Computed values

Experimentally, C10H10F6IN2P (C2/m) has a volume of 12.51 Å³/atom (240 K, diffraction). Within HSE06+D3, C10H10F6IN2P [C2/m] is found to have a volume of 12.2 Å³ per atom. Within HSE06, NaAc2RuSe6 [Fm-3m, cubic] (remark: not the ground state) is found to have a largest spin moment on one atom of 1.703 μB.